## Mg4ZnSe5 [R-3m, #166]
MACE-MPA-0 (machine-learned potential) results
cell volume per atom: 20.5 Å³/atom

## tetragonal WO3 [P4/nmm, #129], +1.5% [001]/[110] shear strain
optB88-vdW results
ΔE vs. the undeformed cell: 0.556 meV atom⁻¹
tangential stress: 0.865 GPa

## BaSbO3 [P-1, #2]
DFT-PBEsol results
remark: doubtful
conduction-band effective mass: 0.28 mₑ

## In6SeS3 [Pm, #6]
DFT (r2SCAN) results
DOS near E_F (about ±0.4 eV): 0.184 states/eV per atom
Γ-point frequency of the computational cell's topmost phonon branch: 224.9 cm⁻¹
alloy formation enthalpy from the R-3m parent compounds In3Se2 and In3S2: 2.926 meV atom⁻¹

## chalcopyrite ZnSnAs2 [I-42d], +0.5% biaxial strain in the (001) plane
HSE12s results
computed E_g^dir: 0.787 eV
ΔE vs. the undeformed cell: 0.297 meV atom⁻¹
direction-averaged in-plane stress σ_ip (positive for tension): 0.469 GPa
experiment: unstrained ZnSnAs2 (I-42d): band gap 0.7 eV

## Mg3Rh2PdIn3 [P-62m, #189]
DFT (LDA) results
ΔE_f: -0.45 eV/atom

## InGaPSb [Pmm2, #25], [100] axis strained uniaxially by -1.5%
DFT-PBEsol results
frequency of the lowest Γ-point optical mode (negative values denote imaginary frequencies): 27.32 cm⁻¹

## GaInF4 [C2/c, #15]
HSE03+SOC results
conduction-band effective mass: 0.53 mₑ

## Cs2Pb2O3 [R-3m]
DFT (r2SCAN) results
cell volume per atom: 27.4 Å³/atom

## In2Si2O7 [C2/m, #12], [001] axis strained uniaxially by -2%
DFT-PBEsol results
cell volume per atom: 11.9 Å³/atom
experiment: unstrained In2Si2O7 (C2/m): volume 11.89 Å³/atom (300 K, diffraction)

## Lu2RuP [Amm2]
BEEF-vdW results
DOS near E_F (about ±0.2 eV): 0.523 states/eV per atom
avg. Fermi velocity v_F: 3.398 10⁵ m/s

## AgInSeTe [Cc]
hybrid DFT (HSE06) results
ρ_calc: 5.723 g/cm³
avg. NN distance r_NN: 2.678 Å
unit-cell edge length a: 8.978 Å
lattice parameter b: 8.983 Å
lattice parameter c: 7.571 Å
β (conventional cell): 125.3 deg

## CrRh2 [Immm, #71], constrained to the MoRh2 lattice
DFT (r2SCAN) results
remark: doubtful
frequency of the lowest Γ-point optical mode (negative values denote imaginary frequencies): 109.9 cm⁻¹

## Li3WO3F3 [R3, #146]
Hartree-Fock results
cell volume per atom: 10.5 Å³/atom

## CsNdS2 [P6_3/mmc, #194], under biaxial strain of -1.5% in the (0001) plane
CHGNet 0.3.0 (machine-learned potential) results
ΔE vs. the undeformed cell: 1.753 meV atom⁻¹
direction-averaged in-plane stress σ_ip (positive for tension): -0.622 GPa

## SrLaPSe [R3m, #160], (0001) in-plane biaxial strain of +1.6%, no out-of-plane cell relaxation
DFT (LDA) results
computed E_g^dir: 1.209 eV

## GeSn6C [P3m1, #156], under biaxial strain of -1.2% in the (0001) plane
DFT (r2SCAN) results
strain perpendicular to the (0001) plane: 0.592 %

## GaBAs2 [R3m], at 7.5 GPa
AM05 results
frequency of the lowest Γ-point optical mode (negative values denote imaginary frequencies): 76.34 cm⁻¹

## YCd5 [F-43m]
hybrid DFT (HSE06) results
DOS near E_F (about ±0.2 eV): 0.359 states/eV per atom

## CuAu-type InGaAs2
DFT-PBEsol results
cell volume per atom: 25.4 Å³/atom

## BaCaGeBi [Pmmm]
PET-OMAD-S (machine-learned potential) results
frequency of the lowest Γ-point optical mode (negative values denote imaginary frequencies): 54.62 cm⁻¹

## Ti2InAl [P4/mmm]
DFT (r2SCAN) results
unit-cell edge length a: 2.895 Å
lattice parameter c: 8.343 Å
ρ_calc: 5.639 g/cm³
avg. NN distance r_NN: 2.827 Å

## Co2HfGa [P4/mmm, #123]
DFT-PBEsol results
cell volume per atom: 13.2 Å³/atom

## GaAl3Sb3As [Pmm2], -0.75% biaxial strain in the (100) plane
SevenNet-l3i5 (machine-learned potential) results
remark: without LO-TO splitting
maximum zone-center phonon frequency (no LO-TO splitting): 308 cm⁻¹

## MgZn2Se3 [P31m, #157], constrained to the MgZn2S3 lattice
DFT-PBEsol results
computed band-gap energy: 2.10 eV

## Mg2Cu3Sb [R-3m]
r2SCAN+D3(BJ)-ATM results
DOS near E_F (about ±0.2 eV): 0.253 states/eV per atom

## K2NaBi [P6_3/mmc, #194], under biaxial strain of -1% in the (0001) plane
MACE-MPA-0 (machine-learned potential) results
ΔE vs. the undeformed cell: 0.929 meV atom⁻¹
direction-averaged in-plane stress σ_ip (positive for tension): -0.364 GPa

## TaW2Ti [Imm2]
optPBE-vdW results
cell volume per atom: 16.8 Å³/atom

## In3Ga2AsSb4 [R3m, #160], [0001] axis strained uniaxially by -1.5%
HISS+SOC results
computed E_g^dir: 0.267 eV
ΔE vs. the undeformed cell: 2.285 meV atom⁻¹
axial stress under uniaxial loading (tensile positive): -1.615 GPa

## ZrPt2S5Se [P3m1, #156]
rVV10 results
bulk modulus B_0: 48 GPa

## MgHgSn2P4 [I-4, #82], [001] axis strained uniaxially by +1.6%
vdW-DF-cx results
cell volume per atom: 25.6 Å³/atom

## cubic VFeSb
DFT-PBEsol results
remark: without LO-TO splitting
maximum zone-center phonon frequency (no LO-TO splitting): 285 cm⁻¹